Q: What does PBEsol give for monoclinic MnVP2Br2 (#6)?
A: The formation energy per atom is -0.36 eV/atom.

Task: estimate the PW91 result for trigonal NaAgCl2 (#164) (remark: doubtful).
Answer: direction-averaged hole mass mh (harmonic mean) 1.466 mₑ

Task: estimate the LDA result for orthorhombic FePtNi2 (#47) (remark: doubtful).
Answer: average DOS within approximately ±0.2 eV of the Fermi level 1.195 states/eV per atom

Q: What does LDA give for trigonal NiPd (#164)?
A: The average DOS within approximately ±0.2 eV of the Fermi level is 2.052 states/eV per atom, the average band velocity magnitude at EF is 1.914 10⁵ m/s, the spin polarisation near the Fermi level is -75.54 % and the largest single-site spin moment (m_max) is 0.795 Bohr magnetons.

Task: estimate the HSE06@PBE result for a 2D slab of GaNbO2Se2 (remark: doubtful).
Answer: ionization energy 6.04 eV

Task: estimate the PET-MAD-S 1.6 (machine-learned potential) result for double perovskite LiLa2TaO6 (under biaxial strain of +1% in the (001) plane).
Answer: E_strained − E_unstrained 1.302 meV/atom and average in-plane stress (tensile positive) 1.555 GPa

Task: estimate the PET-MAD-S 1.6 (machine-learned potential) result for rhombohedral Ta3W4 (#146) (+3% shear, axes [1-100] and [11-20]).
Answer: E_strained − E_unstrained 3.933 meV/atom and stress in shear 2.589 GPa

Q: What does PBEsol give for a 2D slab of InTe (biaxially strained in plane by +0.5%)?
A: The CBM depth below vacuum is 3.89 eV.

Q: What does PBE give for orthorhombic TaW3Si8 (#47) (under biaxial strain of +1% in the (001) plane)?
A: The atomic volume is 14.2 Å^3/atom.

Q: What does PBEsol give for B20 RuGe (under biaxial strain of -3% in the (001) plane)?
A: The atomic volume is 13.8 Å^3/atom.

When GaAs (zincblende, F-43m) is measured, the band gap is 1.43 eV.
Task: estimate the HSE03 result for wurtzite GaAs.
Answer: calculated minimum direct band gap 0.867 eV

Experimentally, CaCo2Ge2 (I4/mmm) has a = 4, c = 10.33 Å.
Task: estimate the PBE result for CaCo2Ge2 (I4/mmm).
Answer: a 3.966 Å, c lattice constant 10.35 Å, density 6.187 g cm⁻³ and mean nearest-neighbour distance 2.489 Å

Task: estimate the revPBE result for tetragonal SrPdF4 (#140).
Answer: electron effective mass m* 1.97 mₑ

Task: estimate the PET-MAD-S 1.6 (machine-learned potential) result for monoclinic AuCu3Sn4 (#12) (under biaxial strain of -2.25% in the (001) plane).
Answer: E_strained − E_unstrained 8.531 meV/atom and average in-plane stress (tensile positive) -3.149 GPa

Experiment gives BaCuTeF (P4/nmm) a band gap of 2.3 eV.
Q: What does PBE0 give for tetragonal BaCuTeF (#129)?
A: The calculated energy gap is 2.58 eV.

Task: estimate the AM05 result for rhombohedral Zr4C3N (#166) (under biaxial strain of +1.6% in the (10-10) plane).
Answer: average DOS within approximately ±0.2 eV of the Fermi level 0.173 states/eV per atom